DFT results

DFT-LDA gives In2TeSe in R3m (remark: doubtful) a shear modulus (Hill average) of 15.05 GPa, a Young's modulus (Hill average) of 38.15 GPa, an elastic constant C11 of 64.50 GPa, an elastic constant C12 of 20.61 GPa, an elastic constant C13 of 14.28 GPa and an elastic constant C33 of 33.23 GPa.

GGA-PBEsol predicts that antimony on the magnesium site (Sb_Mg) (site 2 of 2) in Zn3Mg2S5 in R3m (sublattice concentration 1/8) has a substitution energy of 4.59 eV.

rev-vdW-DF2 gives vanadium on the hafnium site in HfWSTe3 in P3m1 (sublattice concentration 1/4) a density of states within about 0.4 eV of the Fermi level of 0.527 states/eV per atom.

GGA-PBE gives NbZr2C3 in Immm a volume of 12.4 Å³/atom.

RPBE gives the (001) face of zirconium titanate (ZrTiO4) in P21 (5.1 Å thick layer) an ionization potential of 4.11 eV.

DFT-LDA predicts that Cs2AgGaCl6 in P-3m1 has an elastic constant C33 of 38.14 GPa, an elastic constant C44 of 1.63 GPa and a Poisson's ratio (Hill average) of 0.340.

GGA-PBE gives PtPdSiGe in Pmc21 (remark: doubtful: it includes the strain energy of another functional's geometry) an energy of mixing from PdPtGe2 and PdPtSi2 in the Pmc21 structure of 6.930 meV/atom.

B3LYP predicts that InSc4Y3N8 in Pmmm has a calculated gap between filled and empty levels of 1.721 eV.

r²SCAN predicts that CdMg2Se2S in Cmc21 has a calculated band gap of 2.72 eV.

rSCAN predicts that Zr2Hf2S4TeSe3 in P1 has a hole mass (harmonic mean over directions) of 1.843 m_e.

GGA-PBEsol predicts that Sr3Ca3Hg4 in Amm2 has a formation energy of -0.49 eV/atom.

r²SCAN gives neutral interstitial oxygen (O_i) in ZrHfGe2O8 in I-4 (pure-element reservoirs, 24-atom supercell) (remark: doubtful: it includes the strain energy of another functional's geometry) a formation energy of 2.16 eV.

DFT-LDA gives the (10-10) face of diplatinum silicide (Pt2Si) in P-62m (16.9 Å thick layer) a density of states within about 0.2 eV of the Fermi level of 0.231 states/eV per atom.

rev-vdW-DF2 gives CsSrBrCl2 in P4mm a shear modulus (Hill average) of 9.29 GPa, a Young's modulus (Hill average) of 24.06 GPa, a highest zone-centre vibration of the computed cell of 241.9 cm⁻¹, a Poisson's ratio (Hill average) of 0.295, a longitudinal speed of sound in a polycrystal of 3.160 km/s and a transverse speed of sound in a polycrystal of 1.704 km/s.

HSE predicts that Bi substituting for Te (3-fold site) in a sheet of GeSb2Se2Te2 (1 in 8) (remark: doubtful) has an ionization potential of 4.83 eV.

MACE-MPA-0+D3(BJ) (machine-learned potential) gives Zr3HfO8 in P1 a transverse speed of sound in a polycrystal of 3.769 km/s and an elastic Debye temperature of 555.1 K.

GGA-PBEsol gives sodium thallide (NaTl) in Fd-3m a volume of 25.8 Å³/atom. As measured, it has a volume of 25.97 Å³/atom (diffraction).

rVV10 predicts that PtSe2O5 in C2/c has a formation energy of -0.69 eV/atom.

GGA-PBE gives the (110) face of coloradoite (mercury telluride) (9.4 Å thick layer) a mean distance to the nearest neighbour of 2.808 Å, a distance between the film's outermost nuclei of 7.556 Å and a shortest distance between two atoms of 2.802 Å.

PET-OMat-S (machine-learned potential) gives Zr3Hf3C2N4 in Pm a volume of 12.2 Å³/atom.

PET-OMat-S (machine-learned potential) gives AlNiPdMn in P4mm a bulk modulus of 143 GPa.

HSE06@PBE predicts that the (11-20) face of CuPt-ordered AlInP2 (6.0 Å thick layer) has an electron affinity of 4.66 eV.

r²SCAN gives the (110) surface of CsCl-type LiAg in Pm-3m (11.1 Å film) a mean distance to the nearest neighbour of 2.676 Å, a distance between the film's outermost nuclei of 9.319 Å and a shortest distance between two atoms of 2.603 Å.

r²SCAN gives scandium on the zirconium site (Sc_Zr) in ZrHfN2 in P-6m2 (sublattice concentration 1/9) a lattice constant a of 3.157 Å, a lattice constant c of 5.446 Å, a mean distance from the doped site to its 6 nearest neighbours of 2.294 Å and a change in volume per atom of -0.281 %.